zircon-type ScPO4 (I41/amd), temperature: 300 by Boltzmann equation in the hybrid HSE06 -> κl,avg (HSE06, T = 300 K) 15.2 W/(m·K), phonon thermal conductivity κph in the direction where it is lowest, from the Boltzmann equation with HSE06 at 300 K 12.85 W/(m·K), anisotropy factor κ_lat(max)/κ_lat(min) at T = 300 K from the BTE with the HSE06 hybrid functional 1.54, phonon ⟨Γ/ω⟩ at 300 K (HSE06, BTE) 1.12 %, HSE06 BTE fraction of phonon thermal conductivity arising from intermode tunneling at 300 K 4.06 %
CoAl5(BO3)6 (P-3), temperature: 300 by Boltzmann equation in the hybrid HSE06 -> κl,avg (HSE06, T = 300 K) 34.0 W/(m·K), phonon thermal conductivity κph in the direction where it is lowest, from the Boltzmann equation with HSE06 at 300 K 29.98 W/(m·K), anisotropy factor κ_lat(max)/κ_lat(min) at T = 300 K from the BTE with the HSE06 hybrid functional 1.20, phonon ⟨Γ/ω⟩ at 300 K (HSE06, BTE) 0.56 %
TlCuF6 (R-3), temperature: 300 by Boltzmann equation in the hybrid HSE06 (remark: without scattering by spins) -> κl,avg (HSE06, T = 300 K) 4.3 W/(m·K), phonon thermal conductivity κph in the direction where it is lowest, from the Boltzmann equation with HSE06 at 300 K 3.75 W/(m·K), anisotropy factor κ_lat(max)/κ_lat(min) at T = 300 K from the BTE with the HSE06 hybrid functional 1.47
cubic Y2O3 (Ia-3), temperature: 300 by Boltzmann equation in the hybrid HSE06 -> κl,avg (HSE06, T = 300 K) 12.9 W/(m·K), phonon thermal conductivity κph in the direction where it is lowest, from the Boltzmann equation with HSE06 at 300 K 12.93 W/(m·K), anisotropy factor κ_lat(max)/κ_lat(min) at T = 300 K from the BTE with the HSE06 hybrid functional 1.00, phonon ⟨Γ/ω⟩ at 300 K (HSE06, BTE) 1.37 %, HSE06 BTE fraction of phonon thermal conductivity arising from intermode tunneling at 300 K 7.09 %; vs lab value: thermal conductivity 12.8 W/(m K) (295 K)